Computed values

With DFT-HSE06, we obtain for LaLuO3 in Pnma (-1% biaxial strain in the (001) plane) a calculated E_gap of 6.26 eV. Experimentally, LaLuO3 (Pnma) has an optical gap of 5.6 eV (at an unstated temperature, on a single crystal). With r²SCAN+rVV10, we obtain for Mo2CrV2 in I4mm a calculated E_gap of 0.00 eV. Calculations on MoLi2NaF6 in R-3 (uniaxially strained by +3% along [0001], zero transverse strain) with DFT-r2SCAN yield a total magnetic moment per atom of 0.30 μ_B/atom. With DFT-HSE06, we obtain for InTa3 in P4/mmm a C13 of 122.2 GPa, a C33 of 236.8 GPa, a C44 of 107.2 GPa, a Poisson's ratio (Voigt–Reuss–Hill average) of 0.285, a longitudinal sound velocity v_l (polycrystalline) of 4.423 km s⁻¹ and an isotropic aggregate V_S of 2.426 km s⁻¹. Calculations on aluminum sulfide (Al2S3) in C2/m with DFT-HSE06 yield an average nearest-neighbor distance at the 6-coordinate Al site of 2.424 angstrom. Calculations on Ni4CaO8 in R-3m (-0.5% strain applied along the [0001] axis) with HISS yield a maximum site-projected spin moment of 1.749 Bohr magnetons, an E_strained − E_unstrained of 0.137 meV atom⁻¹ and an axial stress under uniaxial loading (tensile positive) of -0.726 GPa. Calculations on MoLaO4 in C2/c with DFT-r2SCAN yield a calculated E_gap of 0.00 eV. Calculations on Al5Ru3 in Cmm2 with DFT-PBEsol (remark: doubtful: it relaxed to a cell whose proportions differ from the given one's by over 8%) yield a density of electronic states g(E) within roughly 0.2 eV on either side of the Fermi level of 0.297 states/eV per atom. Calculations on graphite (C) in P63/mmc (+2% uniaxial strain along [1-100], other dimensions held) with r²SCAN+rVV10 yield a lowest optical phonon frequency at Γ (imaginary shown as negative) of 46.41 1/cm. With DFT-r2SCAN, we obtain for Ta4Au in Fmmm (-3% biaxial strain in the (010) plane) an a of 3.329 angstrom, a b lattice parameter of 4.713 angstrom, a c lattice constant of 22.09 angstrom, a mass per unit volume of 17.64 g/cm³, a mean nearest-neighbour (NN) spacing of 2.754 angstrom and a smallest first-neighbour distance of tantalum of 2.749 angstrom. With DFT-PBEsol, we obtain for AlNaSe2 in C2/c (under biaxial strain of +1.6% in the (001) plane) (remark: without LO-TO splitting) a highest phonon wavenumber at q = 0 (without LO–TO splitting) of 412 1/cm. With DFT-PBEsol, we obtain for Ta5Al in Cmmm an average volume per atom of 17.3 Å3/atom. Calculations on BiNa2KBr6 in R3 with TASK (remark: doubtful) yield a m_h* (harmonic average over directions) of 5.230 m_0. With HSE03+SOC, we obtain for ZnCuAgSiSe4 in I-4 a B_0 of 60 GPa. Calculations on γ-silicon nitride ((111) plane strained biaxially by +3%, remaining dimensions unchanged) with non-SCC DFTB (tight binding) yield an E_strained − E_unstrained of 21.34 meV atom⁻¹ and a mean in-plane stress σ_∥ (positive = tensile) of 11.71 GPa. With DFT-PBEsol, we obtain for ordered Mg0.5Zn0.5Se in Pmn21 a B_0 of 28 GPa. Calculations on SiC3O8 in C2 with DFT-PBEsol yield a polycrystalline shear modulus in the Voigt-Reuss-Hill approximation of 58.15 GPa, a Hill Young's modulus E_H of 143.5 GPa, a highest Γ-point phonon frequency of the simulation cell of 1282 1/cm, a Poisson's ratio (Voigt–Reuss–Hill average) of 0.234, a longitudinal sound velocity v_l (polycrystalline) of 7.919 km s⁻¹ and an isotropic aggregate V_S of 4.669 km s⁻¹. With WC, we obtain for ordered Mg0.25Zn0.75Se in P-43m (remark: without LO-TO splitting) a highest phonon wavenumber at q = 0 (without LO–TO splitting) of 301 1/cm. Calculations on Ti4AuZnC2 in P-6m2 with AM05 yield an average volume per atom of 13.4 Å3/atom. Calculations on GaPS2TeSe in P1 (in the unit cell of AlPS2TeSe) with DFT-r2SCAN yield a lowest optical phonon frequency at Γ (imaginary shown as negative) of 59.89 1/cm, a mean clamped-ion dielectric constant of 6.406 and a n_∞ (orientational average) of 2.531. With PET-OMAD-S+D3(BJ) (machine-learned potential), we obtain for HgPSeS2 in C2/m a lowest optical phonon frequency at Γ (imaginary shown as negative) of -33.57 1/cm. Calculations on ZnCoMn2 in P4mm (P = 5 GPa) with DFT-r2SCAN yield a density of electronic states g(E) within roughly 0.2 eV on either side of the Fermi level of 0.901 states/eV per atom, a mean Fermi speed of 2.210 10⁵ m/s, a spin polarization near E_F of -48.46 % and a maximum site-projected spin moment of 3.684 Bohr magnetons. Calculations on InLa2SrN in P4/mmm with BLYP yield a calculated E_gap of 0.00 eV. With M06-SX, we obtain for Al2Ca2Se5 in P-3m1 a calculated direct gap E_g,dir of 2.067 eV. Calculations on Zn3V in Pm-3m with WC yield a calculated E_gap of 0.00 eV. With N12, we obtain for ZnZr2Ag2 in I4/mmm a density of electronic states g(E) within roughly 0.2 eV on either side of the Fermi level of 0.916 states/eV per atom. Calculations on rock-salt calcium oxide in Fm-3m with r²SCAN+rVV10 yield an average volume per atom of 13.7 Å3/atom. Experiment gives it a volume of 13.94 Å³/atom (298 K, diffraction). Calculations on Sn4GeS4Se6 in P3m1 with PET-OMAD-S+D3(BJ) (machine-learned potential) (remark: doubtful: it relaxed to a cell whose proportions differ from the given one's by over 8%) yield a polycrystalline shear modulus in the Voigt-Reuss-Hill approximation of 21.32 GPa, a Hill Young's modulus E_H of 55.06 GPa, a C11 of 113.9 GPa, a C12 of 40.95 GPa, a C13 of 30.26 GPa and a C33 of 36.68 GPa. With BEEF-vdW, we obtain for PbWS4 in P1 a density of electronic states g(E) within roughly 0.4 eV on either side of the Fermi level of 0.505 states/eV per atom. Calculations on Ir2Ni in Immm with DFT-HSE06 (remark: doubtful: it includes the strain energy of another functional's geometry) yield an E_form of 0.05 eV/atom. Calculations on Al6CuSi2 in P-62m with rVV10 yield an average volume per atom of 16.1 Å3/atom. With r²SCAN+SOC, we obtain for L12 PtFe3 in Pm-3m (under biaxial strain of -2.4% in the (110) plane) a density of electronic states g(E) within roughly 0.2 eV on either side of the Fermi level of 0.762 states/eV per atom, a maximum site-projected spin moment of 3.046 Bohr magnetons and a maximum absolute site-resolved orbital moment m_orb of 0.088 Bohr magnetons. In experiments on unstrained PtFe3 (Pm-3m), the ordered moment is 2.7 μB (for Fe).